Calculated properties

Ta4ReC4 (space group I4/m, tetragonal) was studied in r2SCAN, where its mean atomic volume equals 11.8 Å3/atom.

W3Ir2ZnC (space group Fd-3m, cubic) was studied in PBEsol, where its mean atomic volume equals 13.3 Å3/atom.

Mn8CoPt7 (space group I4/mmm, tetragonal) was studied in r2SCAN, where its mean atomic volume equals 14.4 Å3/atom.

NaGa5S8 (space group Cmc2_1, orthorhombic) was studied in r2SCAN+rVV10, where its mean atomic volume equals 22.0 Å3/atom.

LiZnGeO2(BO3) (space group Pbam, orthorhombic) was studied in r2SCAN, where its mean atomic volume equals 8.9 Å3/atom.

Within HSE06, Ba2PI (space group R-3m, rhombohedral) is found to have a mean atomic volume of 40.7 Å3/atom.

Within LAK, KNbN2 (space group P4_12_12, tetragonal) is found to have a mean atomic volume of 18.8 Å3/atom.

Within r2SCAN, LiBaAl3N4 (space group I4/m, tetragonal) is found to have a mean atomic volume of 12.1 Å3/atom.

Within r2SCAN, Bi12GaO20 (space group I23) is found to have a mean atomic volume of 15.7 Å3/atom.

Ta3NbC3P2 (space group P2/m) was studied in r2SCAN, where its mean atomic volume equals 12.9 Å3/atom.

Within r2SCAN+rVV10, SrZnSbF (space group P4/nmm, tetragonal) is found to have a mean atomic volume of 21.5 Å3/atom.

Zr6Al4N3 (space group Cmcm, orthorhombic) was studied in LDA, where its mean atomic volume equals 15.0 Å3/atom.

Within r2SCAN+rVV10, ordered In0.5Al0.5Te (space group C2/c, monoclinic) is found to have a mean atomic volume of 33.1 Å3/atom.

Within r2SCAN, CrB2O6 (space group P-1, triclinic) is found to have a mean atomic volume of 13.9 Å3/atom.

Co3CdN (space group Pm-3m) was studied in r2SCAN, where its mean atomic volume equals 11.2 Å3/atom. When it is measured, the volume is 11.34 Å³/atom (diffraction).

Within r2SCAN, Gd16Ga8O35 (space group P1, triclinic) is found to have a mean atomic volume of 14.8 Å3/atom.

Within PBEsol, Co2Ga2SnGe (space group R3m, rhombohedral) is found to have a mean atomic volume of 15.7 Å3/atom.

Au2Hf3Zr4N6 (space group R-3m, rhombohedral) was studied in r2SCAN, where its mean atomic volume equals 13.5 Å3/atom.

Within r2SCAN, Fe3NiAl4 (space group P4/mmm, tetragonal) is found to have a mean atomic volume of 12.6 Å3/atom.

Within r2SCAN+rVV10, Cu2HgSnTe4 (space group Pnma, orthorhombic) is found to have a mean atomic volume of 30.2 Å3/atom.

Hg3As4O12I2 (space group P-1, triclinic) was studied in r2SCAN+rVV10, where its mean atomic volume equals 15.8 Å3/atom.

Ba16Ag16Sb15P (space group Amm2) (no spin) was studied in HSEsol, where its mean atomic volume equals 30.3 Å3/atom.

Te3S2O15 (space group P-1, triclinic) was studied in r2SCAN+D4, where its mean atomic volume equals 12.4 Å3/atom.

GaAl2Te3 (space group Cmc2_1, orthorhombic) was studied in r2SCAN+D4, where its mean atomic volume equals 31.7 Å3/atom.

Pb2NiF6 (space group I4/mmm, tetragonal) was studied in r2SCAN+U, where its mean atomic volume equals 13.6 Å3/atom.

K3Sr2NbO6 (space group Fddd) was studied in r2SCAN, where its mean atomic volume equals 16.0 Å3/atom.

Within r2SCAN, body-centered tetragonal ZnO is found to have a mean atomic volume of 12.3 Å3/atom. When ZnO (P63mc) is measured, the volume is 11.90 Å³/atom (293 K, diffraction).

Within r2SCAN, Ta5Ge2Si (space group I4/mcm) is found to have a mean atomic volume of 16.2 Å3/atom.

Cu3MgGaGeO6 (space group C2, monoclinic) was studied in r2SCAN, where its mean atomic volume equals 10.9 Å3/atom.

Within r2SCAN, YFe11Ga (space group P4/nmm, tetragonal) is found to have a mean atomic volume of 13.6 Å3/atom.

Within r2SCAN+rVV10, RbClO4 (space group I41/amd) is found to have a mean atomic volume of 15.7 Å3/atom. Experiment gives RbClO4 (Pnma) a volume of 16.82 Å³/atom (diffraction).

Within r2SCAN, Ni2Pt (space group C2/c, monoclinic) is found to have a mean atomic volume of 12.3 Å3/atom.